crystal, space group, theory, result, experimental value
strontium arsenide SrAs4, P4_12_12, HSE, calculated minimum vertical gap between the valence and conduction bands 1.66 eV; calculated band gap with SOC 1.52 eV, -
RbMnI2Cl, P4/mmm, HSE, calculated minimum vertical gap between the valence and conduction bands 3.31 eV; calculated band gap with SOC 3.18 eV, -
cesium europium iodide CsEu2I5, P2_1/c, HSE, calculated minimum vertical gap between the valence and conduction bands 3.57 eV; calculated band gap with SOC 3.24 eV, -
tin germanide SnGe7, P-43m, HSE, calculated minimum vertical gap between the valence and conduction bands 0.13 eV; calculated band gap with SOC 0.00 eV, "SnGe7 (alloy, Fd-3m): band gap 0.44 eV (film, 295 K, micro-photoluminescence peak of the direct band-edge emission)"
P2Se, Cm, HSE, calculated minimum vertical gap between the valence and conduction bands 1.62 eV; calculated band gap with SOC 1.04 eV, -
Na4AgAuAs2, C2/m, HSE, calculated minimum vertical gap between the valence and conduction bands 1.03 eV; calculated band gap with SOC 0.95 eV; calculated minimum direct band gap with spin-orbit coupling 0.97 eV, -
PdTeO4, P2_1/c, HSE, calculated minimum vertical gap between the valence and conduction bands 1.21 eV, -
Cd3AsI3, Pm, r2SCAN+rVV10, calculated minimum vertical gap between the valence and conduction bands 1.42 eV; calculated band gap with SOC 1.37 eV, -
Rb2NaNpF6, P-1, HSE, calculated minimum vertical gap between the valence and conduction bands 2.69 eV, -
strontium copper fluoride SrCuF5, C2/c, HSE, calculated minimum vertical gap between the valence and conduction bands 3.53 eV, -
cesium protactinium sulfide Cs2PaS3, C2/m, HSE, calculated minimum vertical gap between the valence and conduction bands 2.44 eV, -
K-Mg-Bi compound KMg4Bi3, P4/mmm, HSE, calculated minimum vertical gap between the valence and conduction bands 0.93 eV; calculated band gap with SOC 0.31 eV; calculated minimum direct band gap with spin-orbit coupling 0.44 eV, -
AgBePO4, I-4, r²SCAN, calculated minimum vertical gap between the valence and conduction bands 3.65 eV, -
Ba2OS, Pnma, r2SCAN+rVV10, calculated minimum vertical gap between the valence and conduction bands 2.54 eV, -
potassium rhodium chloride K3RhCl6, P2_1/c, HSE, calculated minimum vertical gap between the valence and conduction bands 3.42 eV; calculated band gap with SOC 3.35 eV, -
Cs2MnTaS4, Fddd, r2SCAN+rVV10, calculated minimum vertical gap between the valence and conduction bands 0.26 eV; calculated band gap with SOC 0.06 eV, -